When HfSiC2 (space group R3m) is calculated with PET-OMAD-S (machine-learned potential), the V/N is 13.0 A^3/atom.

When Y4ScP5 (space group I4/m) is calculated with GGA-PBEsol, the V/N is 21.2 A^3/atom.

Measurements on VC (Fm-3m) find a volume of 9.14 Å³/atom (diffraction). When vanadium monocarbide (space group P-6m2) is calculated with r²SCAN, the V/N is 9.3 A^3/atom.

We ran GGA-PBEsol on SrZnSi2O6 (space group R-3) and found that its V/N is 12.1 A^3/atom.

When Cd3Hg2SSe4 (space group R3m) (uniaxial [0001] strain of -1%) is calculated with GGA-PBEsol, the V/N is 27.7 A^3/atom.

We ran r²SCAN on Mn2Hf3Si4 (space group C2/m) (biaxial ε_∥ = +2.25%, (001) plane) and found that its V/N is 15.6 A^3/atom.

We ran r²SCAN on Ba5SnS6 (space group C2/m) (biaxial ε_∥ = +3%, (100) plane) and found that its V/N is 32.6 A^3/atom.

When Yb3InC (space group Pm-3m) is calculated with CHGNet 0.3.0 (machine-learned potential), the V/N is 25.4 A^3/atom.

We ran BEEF-vdW on V3Mo2Cr4 (space group P-3m1) (5 GPa) and found that its V/N is 12.8 A^3/atom.

We ran GGA-PBEsol on CoTa2Ge2 (space group C2/m) and found that its V/N is 14.8 A^3/atom.

We ran HSE on Au2Ga2S3Te (space group C2) and found that its V/N is 23.7 A^3/atom.

We ran r²SCAN on Zr3As4 (space group I-43d) (uniaxial [001] strain of -1.6%) and found that its V/N is 19.3 A^3/atom.

We ran MACE-MPA-0 (machine-learned potential) on BaSr2ZnSb2O (space group I4mm) and found that its V/N is 32.6 A^3/atom.

We ran PET-OMAD-S (machine-learned potential) on ZrNbCu2Sn4 (space group Cm) (4 GPa) and found that its V/N is 18.2 A^3/atom.

We ran GGA-PBEsol on K2HgGeSe4 (space group I-42m) and found that its V/N is 27.1 A^3/atom.

When CdHgSe2 (space group P-4m2) is calculated with Stillinger-Weber (force field), the V/N is 27.9 A^3/atom.

We ran r²SCAN on SbAl4BAs6 (space group P3m1) and found that its V/N is 22.9 A^3/atom.

We ran GGA-PBEsol on ScInGe (space group Cmcm) and found that its V/N is 20.2 A^3/atom.

We ran EAM (force field) on Fe5PtNi6 (space group Cmmm) and found that its V/N is 11.3 A^3/atom.

We ran r²SCAN on TeS (space group P1) (remark: doubtful: it relaxed to a cell whose proportions differ from the given one's by over 8%) and found that its V/N is 30.4 A^3/atom.

When Ba3ZnP2O (space group P4/mmm) (4.5 GPa) is calculated with MACE-MPA-0 (machine-learned potential), the V/N is 27.9 A^3/atom.

When Sb4Te3 (space group R-3m) is calculated with GGA-PBEsol, the V/N is 31.0 A^3/atom.

We ran r2SCAN+SOC on Hf2Sn (space group I4/mmm) and found that its V/N is 21.6 A^3/atom.

As measured, unstrained C4H5N3O5 (P-1) has a volume of 9.84 Å³/atom (170 K, diffraction). We ran SevenNet-0+D3(BJ) (machine-learned potential) on C4H5N3O5 (space group P-1) (+1.5% biaxial strain in the (001) plane) and found that its V/N is 10.2 A^3/atom.